DFT results

| crystal | symmetry | system | method | remark | result | experiment |
|---|---|---|---|---|---|---|
| Na2BaSrBi2 | P-4m2 | - | PET-OMAD-S (machine-learned potential) | without LO-TO splitting | highest zone-center phonon frequency 145 cm⁻¹ | - |
| TiIr | #65 | biaxially strained by +0.75% in the (001) plane | HSE06 | - | density of states within about 0.2 eV of the Fermi level 0.309 states/eV per atom; mean Fermi velocity 4.014 10⁵ m/s; energy relative to the unstrained cell 2.826 meV/atom; mean in-plane stress, positive in tension 4.077 GPa | - |
| ordered Ba0.5Sr0.5F | #166 | - | SCAN | - | volume 28.1 Å³ per atom | - |
| MgLaAg2Hg2 | #164 | - | WC | - | density of states within about 0.2 eV of the Fermi level 0.646 states/eV per atom | - |
| tetragonal PbTiO3 | P4mm | +1.2% shear strain between [100] and [001] | PBEsol | - | energy relative to the unstrained cell 0.328 meV/atom; shear stress 0.704 GPa | - |
| Sr2PdGa3 | #187 | - | r2SCAN | - | formation energy -0.64 eV per atom | - |
| GaS | #166 | -1.5% strain along the [0001] axis, no transverse cell relaxation | evGW@r2SCAN | - | calculated smallest direct gap 3.180 eV | GaS (3-layer polytype, R-3m): band gap = 2.55 eV (film, room-temperature photoluminescence) |
| ordered Ga0.75Al0.25As | #156 | - | LDA | - | formation energy -0.36 eV per atom | - |
| Sr2MgSb2 | #36 | - | r2SCAN+rVV10 | doubtful: it includes the strain energy of another functional's geometry | formation energy -1.11 eV per atom | - |
| KTe | #194 | - | HSE06 | - | calculated band gap 1.50 eV | - |
| ZnAu2Sn | #225 | - | r2SCAN | - | density of states within about 0.2 eV of the Fermi level 0.373 states/eV per atom; mean Fermi velocity 12.01 10⁵ m/s; Drude plasma energy (mean over directions) 8.679 eV; resistivity times mean free path, ρλ (mean over directions) 8.062 10⁻¹⁶ Ω m² | - |
| Sc2Sn2O7 | #12 | - | HSE06 | - | calculated band gap 4.71 eV | - |
| Hf2AgIn | P4/mmm | - | r2SCAN-L | - | formation energy -0.03 eV per atom | - |
| Au2MnGeSe4 | #121 | - | r2SCAN | - | density of states within about 0.4 eV of the Fermi level 0.128 states/eV per atom; spin polarisation near the Fermi level 33.41 %; highest zone-centre vibration of the computed cell 246.3 cm⁻¹; largest spin moment on one atom 4.430 μB | - |
| CdHg2In3Sb3S3 | #8 | - | r2SCAN | - | highest zone-centre vibration of the computed cell 285.6 cm⁻¹; energy of mixing from CdInSbS and HgInSbS in the R3m structure -1.798 meV/atom | - |
| Cs2SrCl4 | #139 | - | HSE06 | - | elastic Debye temperature 154.9 K | - |
| beta-BeO | - | biaxially strained by -1.2% in the (001) plane | r2SCAN | - | energy relative to the unstrained cell 3.044 meV/atom; mean in-plane stress, positive in tension -5.230 GPa | - |
| CdSnTeO6 | #149 | fixed CdGeTeO6 cell | HSE06 | - | mean distance to the nearest neighbour 1.950 Å; mean distance from the Sn site to its 6 nearest neighbours 2.012 Å | - |
| Ag3ScIn2Se6 | #12 | - | PET-OMat-S (machine-learned potential) | - | formation energy -0.56 eV per atom | - |
| LiHg2TlS4 | #121 | - | PET-MAD-S 1.6 (machine-learned potential) | - | volume 25.0 Å³ per atom | - |
| TaRh3 | #194 | fixed WRh3 cell | r2SCAN | without LO-TO splitting | highest zone-center phonon frequency 272 cm⁻¹ | - |
| SrAlGaSe4 | #40 | - | MACE-MPA-0 (machine-learned potential) | - | shear modulus (Hill average) 19.67 GPa; Young's modulus (Hill average) 49.12 GPa; Poisson's ratio (Hill average) 0.249; longitudinal speed of sound in a polycrystal 3.704 km/s; transverse speed of sound in a polycrystal 2.142 km/s; elastic Debye temperature 234.0 K | - |
| SrIn4AgPd2 | #71 | - | LDA | - | calculated band gap 0.00 eV | - |
| Sr2Ti2SnO8 | #12 | - | mTASK | - | hole mass (harmonic mean over directions) 1.864 m_e | - |
| YScSb | #129 | - | PBEsol | - | formation energy -0.94 eV per atom | - |
| AgCu | #123 | - | AM05 | - | volume 14.0 Å³ per atom | - |
| LaAlS2 | #11 | - | PBEsol | - | formation energy -1.53 eV per atom | - |
| MgSc2In | Pmmm | - | MS-B86bl | - | calculated band gap 0.00 eV | - |
| NaLiH2Se2 | #1 | - | AFQMC | - | cohesive energy 2.851 eV/atom | - |
| Ca2H2O2ClBr | P3m1 | on the lattice of Pb2H2O2ClBr | r2SCAN | - | mean distance to the nearest neighbour 1.847 Å; mean distance from the Ca site to its 3 nearest neighbours 2.485 Å | - |
| Mg8SeSTe6 | #6 | - | HISS | without LO-TO splitting | highest zone-center phonon frequency 318 cm⁻¹ | - |
| Cr3Co4Ge2 | #164 | - | PBEsol+SOC | - | net magnetic moment 0.77 μB per atom | - |